First-principles data

PW91 run on Hf₂TiNbO₈ [Cm] finished: computed energy gap = 0.0 eV
PBE run on Hg4SSeTe2 [Pm] finished: computed energy gap = 0.0 eV
PBEsol run on monoclinic InGaO3 [C2/m], +4.5% biaxial strain in the (010) plane, other dimensions held finished: computed energy gap = 1.1 eV; vs measured: unstrained InGaO3 (β-Ga2O3 type, C2/m): band gap 3.3 eV (approximate)
RPBE run on TiTe₂ [R3m] finished: computed energy gap = 0.0 eV; vs measured: TiTe2 (P-3m1): band gap 0 eV (metallic, no gap)
r2SCAN run on FeNbTe₄ [P2/m] finished: computed energy gap = 0.0 eV
PBEsol run on wurtzite CdTe [P63mc], -1% biaxial strain in the (0001) plane finished: computed energy gap = 0.7 eV; vs measured: CdTe (wurtzite, P63mc): band gap 1.53 eV (nanostructure, micro-photoluminescence)
HSE06 run on Sn₂MgO₃ [P4/nmm] finished: computed energy gap = 1.7 eV
HSE06@PBE run on ZnAl₂P₂I₂ [C2] finished: computed energy gap = 1.8 eV
PBEsol+U run on MgMnO₃ [R3̄] finished: computed energy gap = 2.6 eV
GW (G0W0 from PBE) run on cubic perovskite YAlO₃ finished: computed energy gap = 4.6 eV
HSEsol run on Ca₃In₂As₄ [Pnnm], (010)-plane biaxial strain: +3% finished: computed energy gap = 0.6 eV
SCAN run on LaVO₃ [Pm3̄m] finished: computed energy gap = 0.0 eV; vs measured: LaVO3 (perovskite, Pnma): optical gap 1.0 eV (approximate value)
HSE06 run on rhombohedral BaTiO3 [R3m] finished: computed energy gap = 3.7 eV; vs measured: BaTiO3 (perovskite, P4mm): band gap 3.3 eV (approximate)
PBEsol run on YInN2 [Cm] finished: computed energy gap = 1.2 eV
HSE06 run on rhombohedral perovskite LaGaO₃ finished: computed energy gap = 5.1 eV; vs measured: LaGaO3 (orthorhombic perovskite, Pnma): band gap 4.4 eV
PBE run on KLiBrI [R3m], at 1.5 GPa finished: computed energy gap = 3.7 eV
PBE run on Ta3NbC4 [Pm-3m], +2.4% biaxial strain in the (001) plane finished: computed energy gap = 0.0 eV
optB86b-vdW run on HfZr₅N₆ [P2/m], (001)-plane biaxial strain: +2.4% finished: computed energy gap = 0.0 eV
r2SCAN run on Al₂Ga₄P₃As₃ [P1], -3% [010] uniaxial strain, lateral dimensions fixed finished: computed energy gap = 1.4 eV
GW (G0W0 from PBE) run on TlSbO₂ [P4mm] (remark: doubtful: the step to a band edge, which was taken from another method's bands, may not hold here) finished: computed energy gap = 1.8 eV
PBE0 run on In₃P₂Sb [I4̄m2], at a pressure of 1.5 GPa finished: computed energy gap = 1.3 eV
PBEsol run on ScGaO₃ [R3̄] finished: computed energy gap = 3.1 eV
MS2 run on Ta₂AlC MAX phase [P6₃/mmc] finished: computed energy gap = 0.0 eV; vs measured: band gap 0 eV (211 MAX phase, a metal, no gap)
LDA run on zinc-blende ZnS [F-43m], -1% biaxial strain in the (111) plane finished: computed energy gap = 2.1 eV; vs measured: unstrained ZnS (zincblende, F-43m): band gap 3.68 eV (300 K)
MS2 run on ZrSiC₂ [P6₃mc] finished: computed energy gap = 1.0 eV
PW91 run on SnSi3 [Fmm2], -1.5% biaxial strain in the (010) plane finished: computed energy gap = 0.0 eV
PBEsol run on Ta₅N₆ [P6₃/mcm], (0001)-plane biaxial strain: +2% finished: computed energy gap = 0.0 eV
PBEsol run on Pd₃AgCuIn [P3m1] finished: computed energy gap = 0.0 eV
HSE06 run on In₃As₂Sb [I4̄m2] finished: computed energy gap = 0.0 eV
HSE06 run on SbAl₂BN₄ [Cm], at a pressure of 5 GPa finished: computed energy gap = 0.0 eV
HSEsol run on Hg₂ZnSTe₂ [P3m1], at the lattice parameters of Cd₂ZnSTe₂ finished: computed energy gap = 0.0 eV
r2SCAN run on Co2Pd3Si10 [I4/mmm], +1.6% biaxial strain in the (001) plane finished: computed energy gap = 0.0 eV